Simulation summary

When a 2D form of GaAs is calculated with PBE+D3 (remark: without LO-TO splitting), the top optical phonon is 309 cm⁻¹.

When TaN [P$\bar{6}$2m, No. 189] (ε$_{biax}$ = -2% in the (0001) plane) is calculated with DFT-LDA, the volume is 11 Å³ per atom. In experiments on unstrained TaN (P-62m), the volume is 11.34 Å³/atom (diffraction).

We ran GGA-PBE on AgCs$_{2}$SbI$_{6}$ [P4/mmm, No. 123] (remark: without LO-TO splitting) and found that its top optical phonon is 114 cm⁻¹.

We ran r2SCAN+D3(BJ) on NbSTe [R3m] (on the lattice of ReSTe) and found that its density of states within about 0.2 eV of the Fermi level is 1.608 states/eV per atom and its mean Fermi velocity is 1.458 10⁵ m/s.

When Si5GeP8 [Pm] is calculated with r2SCAN meta-GGA (remark: doubtful: the gap is so narrow that the bands may be crossed or inverted), the calculated smallest direct gap is 0.275 eV.

We ran GGA-PBEsol on TiW$_{2}$GeSi$_{5}$ [I4mm, No. 107] (ε$_{biax}$ = +1% in the (001) plane) and found that its lattice constant a is 3.238 Å, its lattice constant c is 24.01 Å, its density is 8.293 g/cm³, its mean distance to the nearest neighbour is 2.625 Å, its shortest distance from Si to its first shell of neighbours is 2.605 Å and its longest distance from Si to its first shell of neighbours is 2.788 Å.

When CoMoSi$_{4}$ [R$\bar{3}$m, No. 166] is calculated with PET-OMat-S (machine-learned potential), the bulk modulus is 162 GPa.

We ran GGA-PBE on Cr2FeRuN [P4/mmm] (at 4.5 GPa) and found that its density of states within about 0.2 eV of the Fermi level is 1.237 states/eV per atom.

We ran GGA-PBEsol on Ta$_{2}$Si [I4/mcm, No. 140] (ε$_{biax}$ = +1% in the (100) plane) and found that its density of states at the Fermi level is 0.518 states/eV per atom.

We ran GGA-PBEsol on Fe$_{4}$Mn [I4/mmm, No. 139] (ε$_{biax}$ = +2% in the (001) plane) (remark: doubtful) and found that its density of states within about 0.2 eV of the Fermi level is 1.046 states/eV per atom, its spin polarisation near the Fermi level is 2.23 % and its largest spin moment on one atom is 2.501 μB.

When Li4Rh2HgPb [R3m] is calculated with MACE-MPA-0 (machine-learned potential), the elastic constant C44 is 15.89 GPa, the Poisson's ratio (Hill average) is 0.382, the longitudinal speed of sound in a polycrystal is 3.304 km/s, the transverse speed of sound in a polycrystal is 1.446 km/s and the elastic Debye temperature is 191.7 K.

We ran GLLB-SC on ordered In$_{0.25}$Al$_{0.75}$N [C2/m, No. 12] and found that its hole mass (harmonic mean over directions) is 0.583 m_e.

We ran GGA-PBEsol on TiZrSr$_{2}$O$_{6}$ [I4/m, No. 87] and found that its calculated smallest direct gap is 2.766 eV.

When SnGeSeTe [Pmn2$_{1}$, No. 31] ((010) in-plane biaxial strain of +3%, no out-of-plane cell relaxation) is calculated with rev-vdW-DF2, the hole mass (harmonic mean over directions) is 0.294 m_e, the energy relative to the unstrained cell is 11.94 meV/atom and the mean in-plane stress, positive in tension is 2.179 GPa.

We ran rSCAN on BaSrRu2O6 [Amm2] (remark: doubtful: it includes the strain energy of another functional's geometry) and found that its energy of formation is -1.9 eV per atom.

When SnPbCu$_{2}$S$_{5}$ [P3m1, No. 156] (at a pressure of 0.5 GPa) is calculated with DFT-LDA, the volume is 18 Å³ per atom.

We ran PET-MAD-S 1.6 (machine-learned potential) on WS$_{2}$ [Fd$\bar{3}$m, No. 227] and found that its shear modulus (Hill average) is 35.65 GPa, its Young's modulus (Hill average) is 94.43 GPa, its elastic constant C11 is 130.2 GPa, its elastic constant C12 is 69.32 GPa, its elastic constant C44 is 39.63 GPa and its Poisson's ratio (Hill average) is 0.324. In the lab, WS2 (P63/mmc) shows a Young's modulus of 302.4 GPa (monolayer).

When FeNaGe$_{3}$O$_{8}$ [P$\bar{1}$, No. 2] is calculated with PBE+U, the energy of formation is -2.0 eV per atom.

When GaSrGeH [P3m1, No. 156] (ε$_{biax}$ = -1% in the (10$\bar{1}$0) plane) is calculated with PET-OMat-S+D3(BJ) (machine-learned potential), the lowest optical phonon at the zone centre (negative if imaginary) is 128.1 cm⁻¹.

When ErV6Sn6 [Cmcm] is calculated with GGA-PBE, the volume is 19 Å³ per atom.

When SnSi$_{2}$O$_{6}$ [C2/c, No. 15] (ε$_{biax}$ = +0.5% in the (100) plane) is calculated with GGA-PBEsol, the volume is 12 Å³ per atom.

We ran GGA-PBE on SnCP$_{2}$H$_{5}$I$_{3}$ [Amm2, No. 38] and found that its mean electron mass is 0.36 electron masses.

When Sn$_{3}$GeSi$_{2}$N$_{8}$ [Imm2, No. 44] (ε$_{biax}$ = -1.6% in the (010) plane) is calculated with GGA-PBEsol, the volume is 11 Å³ per atom.

When Al$_{3}$In$_{3}$N$_{2}$As$_{4}$ [P3m1, No. 156] is calculated with r2SCAN meta-GGA, the density of states within about 0.4 eV of the Fermi level is 0.093 states/eV per atom.